First-principles data

[r2SCAN] PtNiLa2Ge4 (C2/m), 2 + 2 superlattice: average volume per atom = 20.3 Å³/atom
[PBEsol] AuEuAs (P6_3/mmc): average volume per atom = 22.4 Å³/atom
[HSE06] PbFCl-type LaSF: average volume per atom = 18.9 Å³/atom [observed: volume 19.09 Å³/atom (diffraction)]
[r2SCAN] MoW (P4/mmm), 3 + 3 superlattice: average volume per atom = 15.8 Å³/atom
[r2SCAN+rVV10] AlSnGaNi2 (P2/c), 2 + 2 superlattice: average volume per atom = 14.8 Å³/atom
[MACE-MPA-0 (machine-learned potential)] inverse Heusler Mn2CoSi (F-43m): average volume per atom = 10.8 Å³/atom
[PET-OMat-S (machine-learned potential)] CdZnY6N2 (P4/mmm), 1 + 1 superlattice: average volume per atom = 21.7 Å³/atom
[PET-MAD-S 1.6 (machine-learned potential)] Ru2TiTa (Pmma), 1 + 1 superlattice: average volume per atom = 15.4 Å³/atom
[HSE06+D3(BJ)] 3R-MoS2: average volume per atom = 16.6 Å³/atom [observed: volume 17.61 Å³/atom (diffraction)]
[PBEsol] CaCe3Se2S2 (Cmmm), 1 + 1 superlattice: average volume per atom = 23.8 Å³/atom
[HSE06] In4P2AsSb (I-4): average volume per atom = 28.4 Å³/atom
[MS-PBEl] Ru2BC (P-6m2), 1 + 1 superlattice: average volume per atom = 9.9 Å³/atom
[r2SCAN] Hf2ZrTiC2Si2 (Pm), 1 + 1 superlattice: average volume per atom = 14.7 Å³/atom
[HSE06] cubic AlN (F-43m): average volume per atom = 10.4 Å³/atom [observed: AlN (P63mc): volume 10.43 Å³/atom (diffraction)]
[r2SCAN] Mg2BeSSe2 (Imm2): average volume per atom = 21.8 Å³/atom
[MACE-MPA-0 (machine-learned potential)] bcc Cr: average volume per atom = 11.8 Å³/atom [observed: volume 11.99 Å³/atom (diffraction)]
[PET-MAD-S 1.6 (machine-learned potential)] TaMgCaN3 (C2): average volume per atom = 14.0 Å³/atom
[r2SCAN] ZnCa3 (P4/mmm): average volume per atom = 33.5 Å³/atom
[r2SCAN] RuFeSi4 (P4/mmm), 1 + 1 superlattice: average volume per atom = 13.3 Å³/atom
[HISS] CoVSiGe (P2_1/m), 2 + 2 superlattice: average volume per atom = 12.5 Å³/atom
[r2SCAN] In4TeS (Cm), 1 + 1 superlattice: average volume per atom = 28.3 Å³/atom
[r2SCAN+D3(BJ)] SnSeS (P-3m1), 2 + 2 superlattice: average volume per atom = 24.6 Å³/atom
[r2SCAN] FeNiGe2 (P6/mmm), 1 + 1 superlattice (remark: doubtful): average volume per atom = 14.3 Å³/atom
[HISS] In4SeS (R-3m), 2 + 2 superlattice: average volume per atom = 26.3 Å³/atom
[PBEsol] LaZnAlGaGe (P4mm), 2 + 2 superlattice: average volume per atom = 19.5 Å³/atom
[TPSS] NaAgCdS2 (P3m1): average volume per atom = 22.1 Å³/atom
[r2SCAN] Ag2AuS2 (I4/mmm): average volume per atom = 20.7 Å³/atom
[HSE06] GaNi2SrSi (P4/nmm) (remark: doubtful: it relaxed to a cell whose proportions differ from the given one's by over 8%): average volume per atom = 16.9 Å³/atom
[r2SCAN] WCo4Pt (F-43m): average volume per atom = 12.2 Å³/atom
[EAM (force field)] CoFeTa2Zr2 (P42_12), 1 + 1 superlattice: average volume per atom = 16.8 Å³/atom
[r2SCAN] AgTlS (P4/nmm): average volume per atom = 23.9 Å³/atom
[LDA] Ni3C (P6322): average volume per atom = 9.2 Å³/atom